Task: estimate the r²SCAN result for CdZn3Ge2O8 in R-3m.
Answer: theoretical minimum vertical band gap 1.817 eV

Q: What does HSEsol give for ordered Mg0.75Cd0.25O in P3m1, no. 156?
A: The theoretical minimum vertical band gap is 2.507 eV.

Q: What does HSE give for NaBC in P63/mmc, no. 194 (+1.5% isotropic strain within the (0001) plane)?
A: The theoretical minimum vertical band gap is 1.993 eV.

Q: What does evGW0@r²SCAN give for ordered CaHg0.5Zn0.5Te2 in R3m, no. 160?
A: The theoretical minimum vertical band gap is 1.544 eV.

Task: estimate the HSE result for bixbyite indium oxide in Ia-3, no. 206 (+1.2% isotropic strain within the (001) plane).
Answer: theoretical minimum vertical band gap 2.522 eV
Measurements on unstrained In2O3 (bixbyite, Ia-3) find a band gap of 2.9 eV (direct).

Q: What does HSE give for Zn2TiSnO6 (zinc titanium tin oxide) in R3, no. 146 (fixed Zn2TiGeO6 cell)?
A: The theoretical minimum vertical band gap is 5.034 eV.

Task: estimate the HISS result for ordered Zn0.2Cd0.8S0.2Se0.8 in Imm2, no. 44.
Answer: theoretical minimum vertical band gap 2.065 eV

Q: What does GW (G0W0@HSE06) give for RbScSe2 (rubidium scandium selenide) in P-3m1, no. 164 (fixed KScSe2 cell)?
A: The theoretical minimum vertical band gap is 3.561 eV.

Task: estimate the rev-vdW-DF2 result for Sn3SSe5 in P3m1, no. 156.
Answer: theoretical minimum vertical band gap 0.468 eV
Experiment gives Sn3SSe5 (alloy, P-3m1) an optical gap of 1.41 eV (300 K, piezoreflectance).

Task: estimate the PBE0 result for ordered GaP0.25As0.5Sb0.25 in Pmm2, no. 25 (fixed Al4PAs2Sb cell).
Answer: theoretical minimum vertical band gap 1.606 eV

Task: estimate the WC result for RbY2AgS4 in P-6m2.
Answer: theoretical minimum vertical band gap 2.399 eV

Task: estimate the vdW-DF3-opt1 result for ordered In0.5Ga0.5Se in P3m1, no. 156 (at 0.5 gigapascals).
Answer: theoretical minimum vertical band gap 0.232 eV